Compound & Symmetry & Case & Functional & Remark & Result & observed \\
\hline
NbW$_{2}$Al & No. 141 & - & PBEsol & - & atomic volume 16 Å³/atom & - \\
PbMg$_{4}$SSe$_{4}$ & No. 160 & on the lattice of PbCd4SSe4 & r2SCAN & - & average distance from each atom to its closest neighbor 2.837 Å; average nearest-neighbor distance at the 6-coordinate Mg site 2.815 Å & - \\
YMn3Ga9 & No. 12 & - & PBEsol & - & shortest Mn–neighbor distance in the first coordination shell 2.492 Å; first-shell Mn bond distance (max.) 2.727 Å & - \\
Mn3Pt & Pm-3n & - & MS0 & not the ground state & computed electronic band gap 0.0 eV & Mn3Pt (cubic L1_2, Pm-3m): band gap 0 eV (metallic, no gap) \\
TiPtS$_{3}$Se & No. 6 & - & rev-vdW-DF2 & - & bulk modulus 42 GPa & - \\
MnAl & No. 123 & -2.25% uniaxial strain along [001], other dimensions held & LDA & - & computed electronic band gap 0.0 eV & - \\
BiFeO$_{3}$ & No. 167 & - & r2SCAN & - & photon energy at which the absorption coefficient reaches 10 μm⁻¹ 1.959 eV; reflectance R at λ = 589 nm 31.76 %; RI at 589 nm 3.461; k at 589 nm 0.621; RI at 193 nm 1.822; k at 193 nm 1.946 & BiFeO3 (R3c): refractive index 2.91 (at 1550 nm, 298 K, polycrystalline film, spectroscopic ellipsometry) \\
BeZnO$_{2}$ & No. 122 & - & PBEsol & - & bulk modulus 177 GPa & - \\